DFT results

B2 CoFe (Pm-3m), Cd_Fe center, 1 in every 16 substituted by rVV10 (remark: doubtful: it includes the strain energy of another functional's geometry) => substitution energy 1.18 eV
AgGaP2Se4S2 (C2) by LDA => conduction-band effective mass 0.21 m₀
scheelite scandium orthovanadate by GGA-PBEsol => volume per atom 10.3 Å^3/atom; vs experimental value: ScVO4 (I41/amd): volume = 11.79 Å³/atom (296 K, diffraction)
SrLaIr4Ge4 (P4/mmm), neutral Vac_Ge center (site 1 of 2), 30-atom cell, μi = μi(pure element) by PET-OMat-S (machine-learned potential) => formation energy E_f 2.37 eV
MnSn4Te5 (I4) by r²SCAN => volume per atom 31.1 Å^3/atom
La2Rh3GaSi4 (P-4m2), neutral Si interstitial, 30-atom cell, from the pure elements by MACE-MPA-0 (machine-learned potential) => formation energy E_f 1.50 eV
Hg2Zn5Te7 (Cm) by r²SCAN => ΔHf -0.45 eV per atom
HfAuIn (Cmcm), Zn_Au center, 1 in every 10 substituted by GGA-PBEsol => density of states within about 0.4 eV of the Fermi energy 0.384 states/eV per atom